r2SCAN+rVV10 run on PbCuScS3 [Cmcm] finished: ρ = 5.80 g/cm³, formation energy with respect to competing phases = -10 meV/atom, crystal binding energy relative to isolated atoms = 4.68 eV atom⁻¹
r2SCAN+rVV10 run on rhombohedral potassium hexafluorophosphate [R-3, no. 148] (remark: without LO-TO splitting) finished: highest phonon wavenumber at q = 0 (without LO–TO splitting) = 807 1/cm
phonons alone in PBEsol, at 300 K run on trigonal ScTa2C3 [P-3m1, no. 164] finished: electron mean free path λ (300 K) = 6.6 nm
r2SCAN, from the optical spectrum run on cubic Li2CuGe [Fm-3m, no. 225] finished: plasma frequency ω_p of the free electrons = 7.60 eV
HSE06 run on monoclinic Cs2Li2HfTe4 [C2/m, no. 12] finished: calculated minimum direct band gap = 1.15 eV
r2SCAN run on cubic Tm6Zn23 [Fm-3m, no. 225] finished: average volume per atom = 17 A^3/atom
r2SCAN+rVV10 run on monoclinic InZrS3Cl [P2_1/m, no. 11] finished: formation enthalpy = -1.4 eV atom⁻¹
BEEF-vdW run on cubic TiRe2Si [Fm-3m, no. 225] finished: average volume per atom = 14 A^3/atom
linear response in PBEsol run on trigonal Tc2Pd4N [P3m1, no. 156] finished: λ = 0.41
r2SCAN+rVV10 run on Ba2Bi3 [Immm] finished: calculated bandgap energy = 0.0 eV; vs expt.: band gap 0 eV (a metal, no gap)
r2SCAN, with polar phonons by Feynman's polaron run on RbF [F-43m] finished: electron large-polaron effective mass = 1.881 m_0
r2SCAN+D4 run on Zn2SeCl2 [I-4m2] finished: formation enthalpy = -1.2 eV atom⁻¹
r2SCAN+rVV10 run on KAuS [Cmcm] finished: ρ = 5.65 g/cm³, formation energy with respect to competing phases = -22 meV/atom, crystal binding energy relative to isolated atoms = 3.45 eV atom⁻¹
r2SCAN run on monoclinic Na3Al(PO4)2 [C2/c, no. 15] finished: average volume per atom = 11 A^3/atom
r2SCAN+D4 run on trigonal W2Mo3Se2S8 [P3m1, no. 156] finished: smallest principal effective mass of holes = 0.59 m_0, largest principal effective mass of holes = 4.50 m_0, separation ΔE between the top valence band and the next lower band at the hole band edge = 0.16 eV, mean in-plane effective mass of holes m_h* = 0.59 m_0
r2SCAN, from the optical spectrum run on rhombohedral Ti2Al6SiC [R-3m, no. 166] finished: plasma frequency ω_p of the free electrons = 6.34 eV
r2SCAN run on tetragonal RbLuO2 [I-42d, no. 122] finished: static k value = 8
r2SCAN run on orthorhombic Mo2CoGa2B2 [Cmmm, no. 65] finished: average volume per atom = 11 A^3/atom
r2SCAN+rVV10 run on rhombohedral NaOsCl6 [R-3, no. 148] finished: maximum local magnetic moment = 1.59 Bohr magnetons, magnetization = 0.00 T, ferromagnetic stabilization energy relative to the lowest competing magnetic order = -26 meV per magnetic atom
r2SCAN run on LaCuSn3 [I4mm] finished: ρ = 7.37 g/cm³, formation energy with respect to competing phases = 125 meV/atom, crystal binding energy relative to isolated atoms = 3.88 eV atom⁻¹, D(E_F) = 0.40 per eV per atom
r2SCAN run on cubic LiMg2Pt [Fm-3m, no. 225] finished: ρ = 6.41 g/cm³, formation energy with respect to competing phases = -48 meV/atom, crystal binding energy relative to isolated atoms = 3.32 eV atom⁻¹, D(E_F) = 0.35 per eV per atom
r2SCAN+rVV10 run on tetragonal RbHI2 [I4/mcm, no. 140] finished: bulk modulus = 12 GPa
r2SCAN run on hexagonal Zr6MoSb2 [P-62m, no. 189] finished: ρ_ph(300 K) along the best-conducting direction (r2SCAN) = 77.89 μΩ-cm, ratio of the largest to the smallest principal resistivity calculated with r2SCAN = 2.87, phonon-limited resistivity at 77 K from the Ziman formula (r2SCAN) = 24.82 μΩ-cm, phonon-limited temperature coefficient of resistivity α (r2SCAN, 300 K) = 0.352 % per K, Drude relaxation time at 300 K (r2SCAN) = 5.9 fs, plasma energy ħω_p (r2SCAN) = 2.46 eV
r2SCAN run on tetragonal Na4Mg5Se5Cl4 [I4/mmm, no. 139] finished: optical permittivity ε_opt = 4.05, lowest zone-centre optical mode frequency = 37 1/cm, highest optical phonon frequency for q → 0 including the nonanalytic term = 311 1/cm
r2SCAN, from the optical spectrum run on cubic HfMoSi [F-43m, no. 216] finished: plasma frequency ω_p of the free electrons = 2.82 eV
r2SCAN run on cubic Zr2MoPd [Fm-3m, no. 225] finished: total magnetic moment per atom = 0.0 Bohr magnetons per atom
BEEF-vdW against the same mixture run on rhombohedral Hf4Sn3B4 [R3m, no. 160], compare: mixture finished: formation energy from competing phases (BEEF-vdW) = 36 meV/atom
r2SCAN run on Mg11Hg4In3 [Fm-3m] finished: formation enthalpy = -0.1 eV atom⁻¹
r2SCAN run on alpha-magnesium sulfate finished: ρ = 3.02 g/cm³, formation energy with respect to competing phases = -79 meV/atom, crystal binding energy relative to isolated atoms = 4.79 eV atom⁻¹; vs expt.: density 2.93 g/cm³; MgSO4 (phase not stated): cohesive energy 2708.1 kJ/mol (298.15 K, atomisation enthalpy at 298 K)
r2SCAN run on tetragonal Li2SbO(PO4) [P4/ncc, no. 130], window: 120 400 finished: maximum zone-center phonon frequency without the nonanalytic correction = 1111 1/cm
r2SCAN+rVV10 run on monoclinic Zn5Sb2Br4 [C2, no. 5] finished: ρ = 4.75 g/cm³, crystal binding energy relative to isolated atoms = 2.34 eV atom⁻¹
r2SCAN+rVV10 run on triclinic HgC2N3 [P-1, no. 2] finished: static k value = 8